{"compound": "TiWRuCu(110) surface", "space_group": "#99", "system": "4.4 Å film", "method": "r2SCAN meta-GGA", "remark": "doubtful: it includes the strain energy of another functional's geometry", "E_surf [J m⁻²]": 2.03}
{"compound": "SiGe(100) surface", "space_group": "#119", "system": "5.9 Å film, hydrogen-capped", "method": "GGA-PBEsol", "CBM depth below vacuum [eV]": 3.34}
{"compound": "dipotassium sodium aluminum hexafluoride", "space_group": "#225", "system": "V_Al^{0}, 40-atom cell, from the pure elements", "method": "r2SCAN meta-GGA", "ΔEf [eV]": 17.91}
{"compound": "AlGa3Sb2Bi2", "space_group": "#5", "method": "PET-OMat-S+D3(BJ) (machine-learned potential)", "formation energy from the elements [eV/atom]": 0.03}
{"compound": "HfSi4C5(100) surface", "space_group": "#82", "system": "7.1 Å film", "method": "DFT-LDA", "ionization energy [eV]": 5.40}
{"compound": "InGa2AlO6", "space_group": "#146", "system": "Zn_In, 1 in 4", "method": "GGA-PBE", "net spin magnetization integrated over the cell [μ_B]": 0.990, "highest spin magnetic moment among all atomic sites [μ_B]": 0.077}
{"compound": "tetragonal hafnium(IV) oxide(100) surface", "system": "10.8 Å film", "method": "GGA-PBE", "ionization energy [eV]": 5.83}
{"compound": "elemental iron", "system": "film with its surfaces parallel to the (111) planes, about 12 Å thick, with Mo for the outermost Fe", "method": "GGA-PBE", "remark": "doubtful", "calculated band gap [eV]": 0.00}
{"compound": "InGa2Sb3(100) surface", "space_group": "#44", "system": "4.4 Å film", "method": "GGA-PBEsol", "⟨dNN⟩ [angstrom]": 2.642, "z_max − z_min of the slab's atomic positions [angstrom]": 2.824, "smallest interatomic separation [angstrom]": 2.607}
{"compound": "aluminum monophosphide", "space_group": "#44", "system": "Se_P, under -1% of biaxial strain in the (110) plane, 1 in 16", "experimental value": "undoped AlP (sphalerite, F-43m): band gap = 2.5 eV (298 K)", "method": "GGA-PBEsol", "calculated largest Eg near the Fermi energy [eV]": 1.182, "calculated energy gap between occupied and unoccupied states [eV]": 0.000}
{"compound": "C14 Laves phase BaMg2(10-10) surface", "system": "16.8 Å film", "method": "r2SCAN meta-GGA", "work function φ [eV]": 2.40}
{"compound": "GeSi11", "space_group": "#115", "system": "B_Si (site 4 of 6), 4.55% B", "method": "GGA-PBE", "lattice parameter along the a axis [angstrom]": 3.833, "c-axis length [angstrom]": 16.24, "⟨dNN⟩ (dopant site, 4-fold coordination) [angstrom]": 2.082, "per-atom volume change ΔV/V0 [%]": -3.768}
{"compound": "orthorhombic nickel monosilicide(001) surface", "space_group": "#62", "system": "8.3 Å film", "method": "GGA-PBEsol", "E_surf [J m⁻²]": 2.13}
{"compound": "MgScGaO4", "space_group": "#160", "system": "V_Sc^{0}, 28-atom cell, from the pure elements", "method": "PET-OMat-S+D3(BJ) (machine-learned potential)", "ΔEf [eV]": 13.56}
{"compound": "LiAu3", "system": "film with its surfaces parallel to the (111) planes, about 9 Å thick, with Pd for the outermost Au", "method": "GGA-PBEsol", "work function φ [eV]": 4.67}
{"compound": "antimony(III) bromide", "space_group": "#12", "system": "two-dimensional (2D) nanosheet, 2 layers", "method": "PBE+D3(BJ)", "CBM depth below vacuum [eV]": 4.23}
{"compound": "B1 lead monosulfide(110) surface", "system": "6.4 Å film", "experimental value": "PbS (Fm-3m): work function = 4.8 eV", "method": "rSCAN", "work function φ [eV]": 4.44}
{"compound": "ZrNb3C2N2(11-20) surface", "space_group": "#156", "system": "7.7 Å film", "method": "GGA-PBEsol", "N(E) within ~0.2 eV of EF [states/eV per atom]": 0.607}
{"compound": "Pb2SeTe(001) surface", "space_group": "#2", "system": "14.5 Å film", "experimental value": "bulk PbSe0.5Te0.5 (alloy, Fm-3m): band gap = 0.3 eV (300 K, optical gap)", "method": "HSE06@PBE", "calculated band gap [eV]": 0.95}
{"compound": "NbW3(010) surface", "space_group": "#65", "system": "9.0 Å film", "method": "WC", "work function φ [eV]": 4.79}
{"compound": "ZrAgZnC2(100) surface", "space_group": "#119", "system": "6.1 Å film", "method": "r2SCAN+D3(BJ)-ATM", "E_surf [J m⁻²]": 0.96}
{"compound": "hafnium zirconate", "space_group": "#65", "system": "Ti_Hf, 1 in 4", "method": "GGA-PBE", "lattice parameter along the a axis [angstrom]": 6.869, "b lattice parameter [angstrom]": 6.884, "c-axis length [angstrom]": 3.218, "⟨dNN⟩ (dopant site, 6-fold coordination) [angstrom]": 2.011, "per-atom volume change ΔV/V0 [%]": -2.102}
{"compound": "delta-gallium monoselenide", "system": "two-dimensional (2D) nanosheet, 3 layers", "experimental value": "GaSe (phase not stated): electron affinity = 3.35 eV", "method": "HSE06@PBE", "CBM depth below vacuum [eV]": 3.76}
{"compound": "HfZr2Se6", "space_group": "#12", "system": "two-dimensional (2D) nanosheet, 2 layers", "method": "PBE+D3(BJ)", "cleaving energy [J m⁻²]": 0.46}